Simulation summary

According to RPBE, L12 AlZr3 has an atomic volume of 21.5 Å^3/atom. Experimentally, AlZr3 (Pm-3m) has a volume of 21.18 Å³/atom (diffraction).
At the r²SCAN0 level, S4Sc2Zn thiospinel shows an atomic volume of 20.6 Å^3/atom.
At the r²SCAN, at 300 K with vibrations level, A-La2O3 shows an atomic volume of 16.7 Å^3/atom. Measurements on La2O3 (Ia-3) find a volume of 18.62 Å³/atom (diffraction).
At the GGA-PBEsol level, Cs4Ge(P2Se6)2 (space group Pca21) (remark: it relaxed far from the starting structure) shows an atomic volume of 31.9 Å^3/atom. As measured, it has a volume of 32.01 Å³/atom (293 K, diffraction).
According to GGA-PBE, cubic Laves phase Ir2Y has an atomic volume of 18.1 Å^3/atom. As measured, it has a volume of 17.75 Å³/atom (diffraction).
At the SCAN level, Ge3Ta5 (space group I4/mcm) shows an atomic volume of 16.2 Å^3/atom.
At the optB88-vdW level, Ti5Si3 (space group P63/mcm) shows an atomic volume of 15.5 Å^3/atom. As measured, it has a volume of 15.57 Å³/atom (diffraction).
According to GGA-PBE, chalcopyrite CuGaS2 (space group I-42d) has an atomic volume of 19.2 Å^3/atom. In the lab, CuGaS2 (I-42d) shows a volume of 18.75 Å³/atom (diffraction).
At the r²SCAN level, C40 NbSi2 (space group P6222) shows an atomic volume of 14.5 Å^3/atom. Experiment gives NbSi2 (P6222) a volume of 14.60 Å³/atom (diffraction).
According to r²SCAN0, Cu2ZnSnSe4 (space group I-42m) has an atomic volume of 23.0 Å^3/atom. In experiments on Cu2ZnSnSe4 (I-42m), the volume is 22.93 Å³/atom (diffraction).
At the BLYP level, AlNbO6Sr2 (space group Fm-3m) shows an atomic volume of 12.4 Å^3/atom.
According to LDA, tetragonal FeTe (space group P4/nmm) has an atomic volume of 20.3 Å^3/atom. When FeTe (P63/mmc) is measured, the volume is 17.67 Å³/atom (diffraction).
At the LDA level, As2LiSn2 (space group R-3m) shows an atomic volume of 22.1 Å^3/atom.
According to GGA-PBE, NdTe2 (space group P4/nmm) has an atomic volume of 31.1 Å^3/atom. In experiments on NdTe2 (P4/nmm), the volume is 29.30 Å³/atom (diffraction).
At the B3LYP level, BaS2Sn (space group P21/c) shows an atomic volume of 32.4 Å^3/atom. Experimentally, it has a volume of 28.57 Å³/atom (diffraction).
According to r²SCAN0, tetragonal BaO3Ti (space group P4mm) has an atomic volume of 12.7 Å^3/atom. Experiment gives it a volume of 12.85 Å³/atom (diffraction).